We ran r²SCAN on monoclinic Cd2Hg3Se2Te3 [Cm] and found that its a-axis lattice constant is 7.859 angstrom, its cell parameter along the b axis is 4.538 angstrom and its c is 18.68 angstrom.
When Rh substituting for Sn in La2Sn2O7 [Fd-3m] (1 in 8) is calculated with HSE, the a-axis lattice constant is 10.67 angstrom, the mean dopant–neighbour distance over the 6 closest atoms is 2.019 angstrom and the ΔV_atom/V_atom is -0.897 %.
When Pb substituting for Ga (site 2 of 2) in GaAlB2N4 [P3m1] (25% Pb) is calculated with r²SCAN, the a-axis lattice constant is 2.880 angstrom, the c is 19.48 angstrom, the mean dopant–neighbour distance over the 4 closest atoms is 2.271 angstrom and the ΔV_atom/V_atom is 4.332 %.
We ran r²SCAN on hP16-WB3 and found that its a-axis lattice constant is 5.182 angstrom and its c is 6.297 angstrom. In the lab, WB3 (P63/mmc) shows a = 5.199, c = 6.347 Å (hexagonal, 300 K, powder X-ray diffraction).
We ran r²SCAN on Te replacing Se (Te_Se) in tetragonal Mg2CdHgSe4 [I-42m] (1 in 16) and found that its a-axis lattice constant is 6.105 angstrom, its c is 12.05 angstrom, its mean dopant–neighbour distance over the 4 closest atoms is 2.771 angstrom and its ΔV_atom/V_atom is 1.417 %.
We ran GGA-PBEsol on Re substituting for Al in CuAl2O4 [Fd-3m] (1 in 8) and found that its a-axis lattice constant is 8.162 angstrom, its mean dopant–neighbour distance over the 6 closest atoms is 1.968 angstrom and its ΔV_atom/V_atom is 3.056 %.
We ran r²SCAN on orthorhombic TlCdSb [Pnma] and found that its a-axis lattice constant is 8.673 angstrom, its cell parameter along the b axis is 4.933 angstrom, its c is 8.264 angstrom, its theoretical density is 8.239 g/cm3, its mean nearest-neighbour distance is 3.072 angstrom and its shortest nearest-neighbor distance is 2.894 angstrom. In the lab, it shows a = 8.177, b = 4.885, c = 8.514 Å (diffraction, on the paper's own axes).
We ran r²SCAN on Fe replacing Si (Fe_Si) in C40 CrSi2 [P6222] (1 in 18) and found that its a-axis lattice constant is 4.392 angstrom, its c is 6.299 angstrom, its mean dopant–neighbour distance over the 10 closest atoms is 2.504 angstrom and its ΔV_atom/V_atom is 0.825 %.
We ran r²SCAN on Ni replacing Co (Ni_Co) in tetragonal Ti3CoZn2 [P4/mmm] (1 in 4) (remark: doubtful: the cells may be in different spin or electronic states, so their differences needn't come from the stated change) and found that its a-axis lattice constant is 3.048 angstrom, its c is 9.578 angstrom, its mean dopant–neighbour distance over the 8 closest atoms is 2.606 angstrom and its ΔV_atom/V_atom is 2.635 %.
When monoclinic Hg3ZrS2Cl6 [P21/c] is calculated with GGA-PBEsol, the a-axis lattice constant is 6.739 angstrom, the cell parameter along the b axis is 7.481 angstrom and the c is 12.92 angstrom. In experiments on it, a = 6.622, c = 12.908 Å (diffraction, on the paper's own axes).
We ran r2SCAN+rVV10 on P substituting for S (site 3 of 3) in Sc2Ge3S3Te3 [R3m] (11.1% P) and found that its a-axis lattice constant is 3.876 angstrom, its c is 63.03 angstrom, its mean dopant–neighbour distance over the 3 closest atoms is 2.500 angstrom and its ΔV_atom/V_atom is -0.657 %.
When Hg replacing Cd (Hg_Cd) (site 2 of 3) in monoclinic Cd3PI3 [Pm] (1 in 12) is calculated with HSE, the a-axis lattice constant is 7.440 angstrom, the cell parameter along the b axis is 4.485 angstrom, the c is 7.838 angstrom and the ΔV_atom/V_atom is 0.126 %.
When Cl substituting for Te (site 5 of 5) in La2Te5 [P21/m] (1 in 20) is calculated with r2SCAN+D3(BJ), the a-axis lattice constant is 4.470 angstrom, the cell parameter along the b axis is 4.490 angstrom, the c is 22.70 angstrom, the mean dopant–neighbour distance over the 6 closest atoms is 3.103 angstrom and the ΔV_atom/V_atom is 0.943 %.
When triclinic Ag2SnAsSe4 [P1] is calculated with r²SCAN, the a-axis lattice constant is 4.149 angstrom, the cell parameter along the b axis is 6.861 angstrom and the c is 6.959 angstrom.
We ran r²SCAN on S replacing P (S_P) (site 2 of 3) in rhombohedral Al7P3AsSb3 [R3m] (1 in 9) and found that its a-axis lattice constant is 4.109 angstrom, its c is 70.22 angstrom, its mean dopant–neighbour distance over the 4 closest atoms is 2.513 angstrom and its ΔV_atom/V_atom is -0.156 %.
We ran GGA-PBEsol on Rb substituting for Ba in CsLi2BaBr5 [P4/mmm] (1 in 4) and found that its a-axis lattice constant is 5.221 angstrom, its c is 10.14 angstrom, its mean dopant–neighbour distance over the 8 closest atoms is 3.394 angstrom and its ΔV_atom/V_atom is 0.534 %.
When Ga replacing Si (Ga_Si) (site 3 of 3) in tetragonal Sr2MnPt3Si4 [P-4m2] (12.5% Ga) is calculated with GGA-PBEsol, the a-axis lattice constant is 4.224 angstrom, the c is 10.12 angstrom, the mean dopant–neighbour distance over the 5 closest atoms is 2.571 angstrom and the ΔV_atom/V_atom is 1.435 %.
We ran rVV10 on monoclinic FeZrBr6 [C2/m] and found that its a-axis lattice constant is 6.602 angstrom, its cell parameter along the b axis is 11.44 angstrom and its c is 6.233 angstrom.
When tetragonal CeRuSi3 [I4mm] is calculated with r²SCAN, the a-axis lattice constant is 4.173 angstrom and the c is 9.951 angstrom. Experimentally, it has a = 4.211, c = 9.92 Å (tetragonal BaNiSn3 type, powder X-ray diffraction).
When Pb replacing In (Pb_In) in trigonal BaMgAg2In2 [P-3m1] (25% Pb) is calculated with r²SCAN, the a-axis lattice constant is 4.747 angstrom, the c is 8.257 angstrom, the mean dopant–neighbour distance over the 10 closest atoms is 3.240 angstrom and the ΔV_atom/V_atom is 0.867 %.
When Ag replacing Mn (Ag_Mn) (next to 1 Fe, 8 Ni and 3 Pt) in orthorhombic Mn3FePt2Ni6 [Pmm2] (1 in 6) is calculated with GGA-PBEsol, the a-axis lattice constant is 3.549 angstrom, the cell parameter along the b axis is 5.181 angstrom, the c is 7.826 angstrom, the mean dopant–neighbour distance over the 12 closest atoms is 2.625 angstrom and the ΔV_atom/V_atom is 1.454 %.
We ran r²SCAN on Ag substituting for Rh (5-fold site) in La2MnRh3Sb4 [C222] (1 in 9) and found that its a-axis lattice constant is 6.476 angstrom, its cell parameter along the b axis is 6.486 angstrom, its c is 10.74 angstrom, its mean dopant–neighbour distance over the 5 closest atoms is 2.794 angstrom and its ΔV_atom/V_atom is 1.426 %.
When t-Se is calculated with r2SCAN+D3(BJ), the a-axis lattice constant is 4.343 angstrom and the c is 5.007 angstrom. In the lab, it shows a = 4.35, c = 4.95 Å (hexagonal, X-ray diffraction).
We ran HSE on orthorhombic RbIO2F2 [Pca21] and found that its a-axis lattice constant is 8.705 angstrom, its cell parameter along the b axis is 6.208 angstrom, its c is 8.790 angstrom, its theoretical density is 3.948 g/cm3, its mean nearest-neighbour distance is 2.033 angstrom and its shortest nearest-neighbor distance is 1.771 angstrom. As measured, it has a = 8.567 Å (on the paper's own axes).
When I replacing S (I_S) (site 1 of 3) in trigonal TiPt4S3Se7 [P3m1] (1 in 9) is calculated with r2SCAN+D3(BJ), the a-axis lattice constant is 3.646 angstrom, the c is 27.93 angstrom, the mean dopant–neighbour distance over the 3 closest atoms is 2.776 angstrom and the ΔV_atom/V_atom is 3.326 %.
When orthorhombic Mg3Pt4Cd [Fmmm] is calculated with r²SCAN, the a-axis lattice constant is 5.913 angstrom, the cell parameter along the b axis is 5.909 angstrom, the c is 14.54 angstrom, the theoretical density is 12.62 g/cm3, the mean nearest-neighbour distance is 2.747 angstrom and the average distance from Cd to its 12 nearest neighbors is 2.862 angstrom.
We ran r²SCAN on In replacing Cu (In_Cu) in L10 AuCu (1 in 16) (remark: doubtful: the k-mesh, or the interpolation on it, may be too coarse) and found that its a-axis lattice constant is 2.928 angstrom, its c is 3.458 angstrom and its mean dopant–neighbour distance over the 12 closest atoms is 2.837 angstrom.
We ran r²SCAN on tetragonal Cs2IrCl4Br2 [I4/mmm] and found that its a-axis lattice constant is 7.558 angstrom, its c is 9.895 angstrom, its theoretical density is 4.463 g/cm3, its mean nearest-neighbour distance is 2.668 angstrom and its mean nearest-neighbour distance of Br is 2.474 angstrom.
When PdPtGe [I-4m2] is calculated with r²SCAN, the a-axis lattice constant is 3.997 angstrom and the c is 6.194 angstrom.
When tetragonal WAgCu [I4mm] is calculated with r²SCAN, the a-axis lattice constant is 2.729 angstrom, the c is 11.87 angstrom, the theoretical density is 13.35 g/cm3, the mean nearest-neighbour distance is 2.671 angstrom and the shortest nearest-neighbor distance is 2.643 angstrom.
When La substituting for Ba in Ba3Pt4Sn4 [I-42m] (1 in 9) is calculated with r²SCAN, the a-axis lattice constant is 8.509 angstrom, the c is 8.268 angstrom, the mean dopant–neighbour distance over the 8 closest atoms is 3.301 angstrom and the ΔV_atom/V_atom is -0.930 %.
We ran GGA-PBEsol on Al replacing Co (Al_Co) (16-fold site) in rhombohedral FeCo2 [R3m] (1 in 16) and found that its a-axis lattice constant is 4.584 angstrom, its c is 11.04 angstrom, its mean dopant–neighbour distance over the 16 closest atoms is 2.723 angstrom and its ΔV_atom/V_atom is 0.981 %.